V3Se (vanadium selenide) (space group I-42m) by r²SCAN → ΔHf -0.30 eV atom⁻¹
Sc2MoO6 (scandium molybdenum oxide) (space group P321) by PBE0 → ΔHf -2.92 eV atom⁻¹
Sr3La2Ge3O12 garnet by r²SCAN → ΔHf -2.82 eV atom⁻¹
CaSe2 (calcium selenide) (space group I4/mcm) by r²SCAN → ΔHf -1.49 eV atom⁻¹
SrCeO3 (space group Pnma) by HSEsol → ΔHf -3.31 eV atom⁻¹; vs experiment: formation enthalpy = -1687 kJ/mol, or -3.497 eV/atom (298.15 K, solution calorimetry in HCl + KI)
intermetallic ScZr3 (space group Pm-3m) by GGA-PBEsol → ΔHf 0.02 eV atom⁻¹
ScHf2Sb (space group P42/mmc) by GGA-PBEsol → ΔHf -0.36 eV atom⁻¹
beta-MoGe2 (space group I4/mmm) by r²SCAN → ΔHf -0.10 eV atom⁻¹
Be2C (beryllium carbide) (space group Fm-3m) by r²SCAN → ΔHf -0.28 eV atom⁻¹; vs experiment: formation enthalpy = -117.2 kJ/mol (298 K)
intermetallic Sc3Pt4In (space group Pmma) by r²SCAN → ΔHf -1.16 eV atom⁻¹
TiOS (space group P213) by r²SCAN → ΔHf -2.31 eV atom⁻¹
MgHg2CdTe4 (magnesium mercury cadmium telluride) (space group I-42m) by r²SCAN → ΔHf -0.50 eV atom⁻¹
Y4As3 (yttrium arsenide) (space group R-3m) by r2SCAN+D4 → ΔHf -1.51 eV atom⁻¹
half-Heusler YPtBi by r²SCAN → ΔHf -1.17 eV atom⁻¹
intermetallic Li5CuAl2 (space group R3m) by r²SCAN → ΔHf -0.11 eV atom⁻¹
AlAsO3 (space group R-3) by PBE0 → ΔHf -2.20 eV atom⁻¹